DFT results

Formula, Symmetry, System, expt., Method, Remark, Result
Ga2S2Te, "I41md, #109", -3.6% biaxial strain parallel to (001), -, DFT-PBEsol, -, a 6.823 Å; c-axis lattice parameter 10.36 Å; calculated density 4.563 g/cm³; mean nearest-neighbor separation 2.354 Å; minimum distance from Ga to its nearest neighbors 2.307 Å; longest Ga–X distance (X = first-shell neighbor) 2.542 Å
WMo2N3, "C2/m, #12", -, -, DFT-PBEsol, -, "a 14.71 Å; lattice constant b 2.826 Å; c-axis lattice parameter 5.676 Å; calculated density 11.76 g/cm³; mean nearest-neighbor separation 2.155 Å; ∠(a, c) of the conventional cell 90.03 degrees"
CsHgSbSe3, "Cmc21, #36", +1% biaxial strain parallel to (100), -, DFT (LDA), -, a 4.194 Å; lattice constant b 15.39 Å; c-axis lattice parameter 11.21 Å; calculated density 6.350 g/cm³; mean nearest-neighbor separation 2.777 Å; minimum distance from Cs to its nearest neighbors 3.533 Å
HfSSe, "P3m1, #156", "P3m1-type order, 50% pairs of dissimilar atoms", -, PBE+D3(BJ), -, a 3.659 Å; c-axis lattice parameter 23.69 Å; calculated density 7.004 g/cm³; mean nearest-neighbor separation 2.579 Å
ordered SrZr0.5Ti0.5O3, "P4/mmm, #123", under 5 GPa, -, DFT-PBE, -, a 5.670 Å; c-axis lattice parameter 4.044 Å; calculated density 5.240 g/cm³; mean nearest-neighbor separation 2.145 Å; minimum distance from Zr to its nearest neighbors 2.022 Å; longest Zr–X distance (X = first-shell neighbor) 2.067 Å
ordered Ta0.5Nb0.5N, "C2, #5", +0.5% biaxial strain parallel to (010), -, DFT-PBE, -, a 10.84 Å; lattice constant b 5.219 Å; c-axis lattice parameter 5.865 Å; calculated density 10.78 g/cm³; mean nearest-neighbor separation 2.093 Å; minimum distance from Ta to its nearest neighbors 2.044 Å
Mg2TiGeO6, "R3, #146", -1% biaxial strain parallel to (0001), -, DFT (LDA), -, a 4.923 Å; c-axis lattice parameter 13.71 Å; calculated density 4.590 g/cm³; mean nearest-neighbor separation 1.880 Å; minimum distance from Mg to its nearest neighbors 2.001 Å; longest Mg–X distance (X = first-shell neighbor) 2.136 Å
La5Pb3, P63/mcm, -, -, DFT-r2SCAN, -, a 9.584 Å; c-axis lattice parameter 7.136 Å; calculated density 7.700 g/cm³; mean nearest-neighbor separation 3.329 Å; minimum distance from La to its nearest neighbors 3.289 Å; longest La–X distance (X = first-shell neighbor) 4.255 Å
ThCr2Si2-type LaCo2P2, "I4/mmm, #139", -, "a = 3.814, c = 11.041 Å (tetragonal layered ThCr2Si2-type, powder, diffraction)", DFT-PBEsol, -, a 3.731 Å; c-axis lattice parameter 11.12 Å; calculated density 6.841 g/cm³; mean nearest-neighbor separation 2.377 Å
HfSi3C2Ge2, "P3m1, #156", -, -, DFT-PBEsol, -, a 3.106 Å; c-axis lattice parameter 13.98 Å; calculated density 6.140 g/cm³; mean nearest-neighbor separation 2.126 Å
LuV4P2, "P42/mnm, #136", -, -, DFT-PBE, -, a 7.864 Å; c-axis lattice parameter 3.341 Å
CoNi2Cu, "C2/m, #12", +1% biaxial strain parallel to (001), -, DFT-PBEsol, -, a 8.235 Å; lattice constant b 2.475 Å; c-axis lattice parameter 4.270 Å; calculated density 9.302 g/cm³; mean nearest-neighbor separation 2.452 Å; minimum distance from Ni to its nearest neighbors 2.441 Å
Ca2CuNiO6, P4/mmm, -, -, DFT-PBEsol, -, a 3.720 Å; c-axis lattice parameter 7.518 Å; calculated density 4.761 g/cm³; mean nearest-neighbor separation 2.010 Å
ordered Hg0.6Zn0.2Cd0.2Se0.2Te0.8, "Cm, #8", +2.4% biaxial strain parallel to (010), -, DFT-PBE, -, a 24.32 Å; lattice constant b 4.490 Å; c-axis lattice parameter 6.635 Å; calculated density 6.520 g/cm³; mean nearest-neighbor separation 2.764 Å; minimum distance from Se to its nearest neighbors 2.728 Å
elemental chromium (Cr), "Im-3m, #229", -, "a = 2.88 Å (bcc, 298 K), density = 7.2 g/cm³ (bcc)", DFT-PBEsol, -, a 2.812 Å; calculated density 7.767 g/cm³; mean nearest-neighbor separation 2.435 Å
NbPdCo2Si4, "Pm, #6", under 8 GPa, -, DFT-PBEsol, -, a 4.467 Å; lattice constant b 3.783 Å; c-axis lattice parameter 5.812 Å; calculated density 7.282 g/cm³; mean nearest-neighbor separation 2.332 Å; average of the 16 shortest interatomic distances from the Nb site 2.863 Å
Tl2InBr3, Cmmm, -, -, DFT-PBEsol, -, a 5.515 Å; lattice constant b 16.56 Å; c-axis lattice parameter 3.898 Å; calculated density 7.121 g/cm³; mean nearest-neighbor separation 3.373 Å
YSc2AlN4, "C2, #5", +1.5% biaxial strain parallel to (100), -, DFT-PBEsol, -, a 6.325 Å; lattice constant b 12.83 Å; c-axis lattice parameter 5.621 Å; calculated density 4.674 g/cm³; mean nearest-neighbor separation 2.169 Å; minimum distance from Sc to its nearest neighbors 2.147 Å
YLuO3, "P3m1, #156", +1.2% biaxial strain parallel to (0001), -, DFT-PBE, -, a 3.661 Å; c-axis lattice parameter 5.760 Å; calculated density 7.746 g/cm³; mean nearest-neighbor separation 2.262 Å; minimum distance from O to its nearest neighbors 2.173 Å; longest O–X distance (X = first-shell neighbor) 2.581 Å
manganese monotelluride (MnTe), "P63/mmc, #194", -, "a = 4.132, c = 6.712 Å (NiAs type); MnTe (hexagonal, P63/mmc): density = 6 g/cm³ (298 K)", DFT-PBEsol, -, a 3.972 Å; calculated density 7.167 g/cm³; mean nearest-neighbor separation 2.767 Å; minimum distance from Te to its nearest neighbors 2.767 Å; longest Te–X distance (X = first-shell neighbor) 2.767 Å
SmB5P, "P4mm, #99", -, -, DFT-PBE, -, a 4.238 Å; c-axis lattice parameter 4.535 Å; calculated density 4.798 g/cm³; mean nearest-neighbor separation 1.864 Å; minimum distance from P to its nearest neighbors 1.830 Å; longest P–X distance (X = first-shell neighbor) 2.013 Å
BaAg2S2, P-3m1, -, "a = 4.386, c = 7.194 Å (X-ray diffraction)", DFT-PBEsol, -, a 4.300 Å; c-axis lattice parameter 7.120 Å; calculated density 6.076 g/cm³; mean nearest-neighbor separation 2.708 Å
Li2AgHF2, "P-3m1, #164", -1.5% biaxial strain parallel to (0001), -, DFT-PBEsol, -, a 2.866 Å; c-axis lattice parameter 8.221 Å; calculated density 4.565 g/cm³; mean nearest-neighbor separation 2.068 Å; minimum distance from H to its nearest neighbors 2.040 Å; longest H–X distance (X = first-shell neighbor) 2.040 Å
stannite-type Cu2FeGeS4, -, uniaxial strain ∥ [001]: +0.8%, "unstrained Cu2FeGeS4 (briartite, stannite type, I-42m): a = 5.325, c = 10.53 Å; unstrained Cu2FeGeS4 (tetragonal, I-42m): density = 4.25 g/cm³ (experimental density)", DFT-PBE, not the ground state, a 5.318 Å; c-axis lattice parameter 10.65 Å; calculated density 4.231 g/cm³; mean nearest-neighbor separation 2.302 Å; minimum distance from Fe to its nearest neighbors 2.301 Å; longest Fe–X distance (X = first-shell neighbor) 2.301 Å